Calculations on Sn₂SSe (R3̄m) with PBE yield a V/N of 26.3 Å³/atom.

With GLLB-SC, we obtain for BaMgF2I2 (Cm) (remark: doubtful) an orientationally averaged effective hole mass (harmonic average) of 1.048 m₀.

Calculations on BaCrOF₄ (Fdd2) with r2SCAN yield a maximum atom-resolved spin moment of 2.080 Bohr magnetons.

With PBEsol, we obtain for Ge₂Si (P3m1) (ε_biax = +4.5% in the (0001) plane) an a of 4.138 Å, a unit-cell edge length c of 9.523 Å, a mass density of 4.077 g cm⁻³, an average nearest-neighbour interatomic distance of 2.432 Å, a shortest center-to-vertex distance in the Si coordination polyhedron of 2.410 Å and a longest center-to-vertex distance in the Si coordination polyhedron of 2.497 Å.

Calculations on CuTaS3 (Pnma) (-1.2% biaxial strain in the (001) plane) with PBE0 (remark: doubtful: the step to a band edge, which was taken from another method's bands, may not hold here) yield a computed band gap of 1.76 eV. When CuTaS3 (Pnma) is measured, the optical gap is 1.0 eV (roughly, at an unstated temperature, by diffuse reflectance, on a powder).

With PBEsol, we obtain for the cesium barium indium phosphide CsBaInP₂ (P4̄m2) a mass density of 3.657 g cm⁻³, an average nearest-neighbour interatomic distance of 3.064 Å, an a of 5.038 Å, a unit-cell edge length c of 7.998 Å and a mean Cs-site bond distance (CN = 6) of 3.682 Å.

Calculations on the magnesium manganese oxide MgMnO₂ (Cm) with PBE (remark: not the ground state; doubtful) yield a maximum atom-resolved spin moment of 4.397 Bohr magnetons.

Calculations on ZrSi2N4 (R3m) with PBEsol (remark: without LO-TO splitting) yield an ω_max(Γ) of 917 cm⁻¹.

With PBE, we obtain for the scandium indium nitride Sc₃InN₄ (Cmmm) an energy relative to the C2/m ordering with 42% unlike pairs of 2.821 meV atom⁻¹.

With PBEsol, we obtain for the titanium vanadium oxide TiV₃O₆ (R3) (ε_biax = -0.5% in the (0001) plane) a net magnetic moment μ of 0.12 μB per atom.

With PBE0@PBE, we obtain for Mg₃H₄O₅ (P3̄m1) (uniaxial strain ε = -1% along [11̄00]) a computed minimum direct band gap of 6.806 eV.

With r2SCAN, we obtain for Li₄Br₃Cl (Pm3̄m) an average electron effective mass of 0.39 m₀.

With PBEsol, we obtain for the indium aluminum arsenide In₆AlAs₇ (Cm) (uniaxial strain ε = +1.6% along [100]) a V/N of 27.5 Å³/atom.

With PBE, we obtain for VF₂Cl (P4/mmm) (ε_biax = +0.5% in the (110) plane) a strain perpendicular to the (110) plane of -0.459 %.

Calculations on the lanthanum aluminum oxide LaAlO₃ (R3m) with r2SCAN yield a mass density of 5.247 g cm⁻³, an average nearest-neighbour interatomic distance of 1.963 Å, an a of 3.667 Å, a unit-cell edge length c of 17.44 Å and a mean La-site bond distance (CN = 6) of 2.398 Å. When LaAlO3 (rhombohedral perovskite, R-3c) is measured, the density is 6.51 g/cm³.

With r2SCAN, we obtain for the hafnium zirconium niobium nitride HfZrNbN₃ (I4mm) (ε_biax = -2% in the (110) plane) a strain energy E_s of 20.66 meV atom⁻¹ and a mean in-plane stress (negative in compression) of -14.89 GPa.

With PBEsol, we obtain for the lanthanum tantalum oxide LaTaO₄ (P4̄m2) (remark: doubtful) a heat of formation of -2.98 eV atom⁻¹.

Calculations on the Mn-Fe-Pd compound MnFePd (I4mm) ([001], [100] shear strain component = +3.6%) with PBE yield a mean density of states in a window of roughly ±0.4 eV centred on E_F of 1.152 states/eV per atom, a strain energy E_s of 5.319 meV atom⁻¹ and a shear stress σ_s of 3.595 GPa.

Calculations on α-quartz SiO₂ (ε_biax = +1.2% in the (0001) plane) with r2SCAN yield a computed band gap of 6.47 eV. In experiments on unstrained SiO2 (quartz, P3121), the band gap is 9.0 eV (approximate).

Calculations on rhombohedral BiFeO₃ (R3c) (ε_biax = +1.5% in the (0001) plane, all other strains zero) with PBE yield an average nearest-neighbour interatomic distance of 2.029 Å, a shortest center-to-vertex distance in the O coordination polyhedron of 1.963 Å and a longest center-to-vertex distance in the O coordination polyhedron of 2.544 Å.

Calculations on GeTi₃O₈ (Pmmm) (fixed HfTi₃O₈ cell) with r2SCAN yield an average nearest-neighbour interatomic distance of 1.978 Å and a mean Ge-site bond distance (CN = 6) of 1.971 Å.

With LDA, we obtain for Ag (R3̄m) (uniaxial strain ε = -1.5% along [11̄00]) a V/N of 16.2 Å³/atom. When unstrained Ag (Fm-3m) is measured, the volume is 17.06 Å³/atom (diffraction).

Calculations on LaCuSTe (P21/c) (+1.5% biaxial strain in the (010) plane) with r2SCAN yield a V/N of 24.2 Å³/atom. In experiments on unstrained LaCuSTe (P21/c), the volume is 23.46 Å³/atom (153 K, diffraction).

With PBEsol, we obtain for CdZnGa4O8 (F-43m) (+2% uniaxial strain along [001]) a strain energy E_s of 1.305 meV atom⁻¹ and a uniaxial tensile stress (negative in compression) of 2.190 GPa.